With DFT (PBEsol), we obtain for trigonal Ba2SeH2 in P-3m1, trigonal (at 8 GPa) a calculated band gap of 1.62 eV.
With r²SCANh, we obtain for trigonal PbInScCl6 in P312, trigonal a calculated band gap of 3.94 eV.
With DD-r²SCANH, we obtain for Cd3ZnS3Te in Pm (-1% biaxial strain in the (010) plane) a calculated band gap of 2.31 eV.
Calculations on orthorhombic TaNb2TiC4 in Pmmm, orthorhombic with DFT (LDA) (remark: doubtful: it includes the strain energy of another functional's geometry) yield an E_form of -0.75 eV atom⁻¹.
With optB86b-vdW, we obtain for orthorhombic SnCdAg2S2Se2 in Fmm2, orthorhombic (remark: doubtful: it includes the strain energy of another functional's geometry) an E_form of -0.34 eV atom⁻¹.
With MS0, we obtain for tetragonal HfBaN2 in P4/nmm, tetragonal a calculated direct band gap of 1.595 eV. In the lab, it shows a smallest direct gap of 2.18 eV (298 K, diffuse reflectance).
Calculations on trigonal IrLiCs2Br6 in P-3m1, trigonal with DFT (PBEsol) yield a C33 of 22.64 GPa, a C44 of 2.43 GPa and a Poisson's ratio (Hill) of 0.287.
With DFT (PBEsol), we obtain for Ba3OSe2 in P-3m1 a C13 of 33.60 GPa, a C33 of 73.69 GPa, a C44 of 31.72 GPa, a Poisson's ratio (Hill) of 0.332, a vL (polycrystal) of 3.582 km/s and a vt (polycrystal) of 1.797 km/s.
With MACE-MPA-0 (machine-learned potential), we obtain for tetragonal HfTi2Sb in P4/mmm, tetragonal a C44 of 73.66 GPa and a Poisson's ratio (Hill) of 0.303.
With DD-RSH-CAM, we obtain for orthorhombic AlGa2P2As in Imm2, orthorhombic a calculated direct band gap of 2.471 eV.
With MACE-MPA-0+D3(BJ) (machine-learned potential), we obtain for Sc3AlGeO8 in Cm an E_form of -3.11 eV atom⁻¹.
With DFT (PBEsol), we obtain for rhombohedral Al5PSb4 in R3m, rhombohedral (remark: without LO-TO splitting) a highest Γ-point phonon frequency of 414 cm⁻¹.